PBEsol predicts that orthorhombic CoSbTe [Pmn2_1, no. 31] (keeping the IrSbTe lattice) has a calculated energy band gap of 0.00 eV.
PBEsol predicts that cubic Laves phase NbCr2 (P = 3 GPa) has a density of states within about 0.2 eV of the Fermi energy of 1.165 states/eV per atom.
PET-OMAD-S (machine-learned potential) predicts that tetragonal Sc2PdCu [P4/mmm, no. 123] (remark: without LO-TO splitting) has a highest optical phonon frequency at Γ of 259 1/cm.
r²SCAN gives rhombohedral Pb3CdSnTe5 [R3m, no. 160] (under biaxial strain of +1.6% in the (0001) plane) a V/N of 33.4 Å³/atom.
vdW-DF3-opt1 predicts that tetragonal CsRbCa2Bi2 [P4mm, no. 99] (remark: doubtful) has a hole effective mass mh* harmonically averaged over directions of 2.553 m₀.
r²SCAN gives hexagonal Zr4AlCdC2 [P-6m2, no. 187] a density of 6.129 g/cc, a mean NN distance of 2.504 angstrom, a lattice constant a of 3.325 angstrom, a unit cell dimension c of 14.95 angstrom and a mean Al-site bond distance (CN = 12) of 3.189 angstrom.
r²SCAN gives orthorhombic Nb4Mo2Si3Ge [Imma, no. 74] a density of states within about 0.4 eV of the Fermi energy of 0.584 states/eV per atom and an energy relative to the Amm2 ordering of 2.307 meV atom⁻¹.
optB86b-vdW gives cubic TiRu7 [Fm-3m, no. 225] (remark: doubtful: it includes the strain energy of another functional's geometry) a heat of formation of -0.07 eV per atom.
LDA predicts that orthorhombic MnCo2Pd5 [Cmmm, no. 65] has a calculated energy band gap of 0.00 eV.
LDA predicts that trigonal Ge6SSeTe4 [P-3m1, no. 164] (remark: doubtful) has an electron effective mass m* of 0.09 m₀.
SevenNet-l3i5 (machine-learned potential) gives tetragonal FeMn5 [P4/mmm, no. 123] a heat of formation of 0.00 eV per atom.
When GdOCl (P4/nmm) is measured, the formation enthalpy is -981.5 kJ/mol (solution calorimetry in 1.000 N HCl). GAM predicts that tetragonal GdOCl [P4/nmm, no. 129] has a heat of formation of -2.76 eV per atom.
WC predicts that tetragonal Sr2TiPtO6 [I4/m, no. 87] has a calculated energy band gap of 0.95 eV.
optPBE-vdW gives rhombohedral SnPb3O6 [R3, no. 146] (remark: without LO-TO splitting) a highest optical phonon frequency at Γ of 550 1/cm.
rev-vdW-DF2 predicts that monoclinic SeTe [C2/m, no. 12] (under biaxial strain of -1% in the (001) plane) has a V/N of 30.3 Å³/atom.
HSE06 predicts that tetragonal Na4TeO5 [I4, no. 79] (+1% (110) biaxial strain, out-of-plane dimension fixed) has an electron effective mass m* of 0.48 m₀.
PBEsol gives TaMo [Fd-3m] (remark: doubtful) a mean Fermi velocity ⟨vF⟩ of 6.945 10⁵ m/s.
r²SCAN gives titanite-type CaGe2O5 [C2/c] an electron effective mass m* of 0.35 m₀.
As measured, MgGeO3 (Pbca) has an optical gap of 5.68 eV (polycrystal, 295 K, diffuse reflectance). HSE06+D3 gives MgGeO3 [P21/m] a calculated minimum direct band gap of 5.403 eV.
MACE-MPA-0 (machine-learned potential) predicts that TaSi3C4 [Amm2] has a bulk modulus of 181 GPa.
PET-OMAD-S (machine-learned potential) predicts that Sr2In [P-62m] has a lowest Γ-point phonon frequency excluding acoustic modes (imaginary reported as negative) of 43.98 1/cm.
SevenNet-l3i5+D3(BJ) (machine-learned potential) gives anticotunnite Li2O (under biaxial strain of +3% in the (100) plane) a strain energy per atom of 6.891 meV atom⁻¹ and an average of the two in-plane principal stresses (tension taken as positive) of 4.642 GPa.
Experiment gives VFe (Pm-3m) a volume of 12.32 Å³/atom (diffraction). PET-OMat-S (machine-learned potential) gives VFe [Imma] a V/N of 11.9 Å³/atom.
optPBE-vdW predicts that monoclinic CuAg2NbS3Te [Cm, no. 8] (Cm chemical order, 50% hetero-pairs) (remark: doubtful: it includes the strain energy of another functional's geometry) has a heat of formation of -0.51 eV per atom.
In the lab, unstrained BiInO3 (Pna21) shows a volume of 13.99 Å³/atom (diffraction). r²SCAN gives orthorhombic perovskite BiInO3 [Pna2_1, no. 33] (-0.8% uniaxial deformation along [010]) a V/N of 14.1 Å³/atom.
r²SCAN predicts that triclinic Ba3SrAu2O [P1, no. 1] (remark: doubtful: it includes the strain energy of another functional's geometry) has an energy relative to the Immm ordering of 11.86 meV atom⁻¹.
PET-MAD-S 1.6 (machine-learned potential) gives In3BAs4 [Imm2] a lowest Γ-point phonon frequency excluding acoustic modes (imaginary reported as negative) of -57.56 1/cm.
LDA predicts that RuCuAl3 [I4mm] (+6.75% shear strain between [110] and [001]) has a density of states within about 0.2 eV of the Fermi energy of 0.258 states/eV per atom, a strain energy per atom of 22.27 meV atom⁻¹ and a shear stress component of 8.142 GPa.
r²SCAN gives trigonal In6N4PAs [P3m1, no. 156] (P = 6 GPa) a V/N of 18.0 Å³/atom.
AM05 predicts that rhombohedral K2MnGeF6 [R-3, no. 148] (parallel magnetic moments) has a V/N of 15.5 Å³/atom.
r²SCAN gives a 2D slab of Sn4Se3Te (under an in-plane biaxial strain of +2.25%) a hole effective mass mh* harmonically averaged over directions of 0.320 m₀, a strain energy per atom of 6.334 meV atom⁻¹ and a mean in-plane stress (σxx + σyy)/2 (negative in compression) of 0.877 N/m.
PBEsol predicts that Pd2Cu2Sn [C2/m] has a heat of formation of -0.28 eV per atom.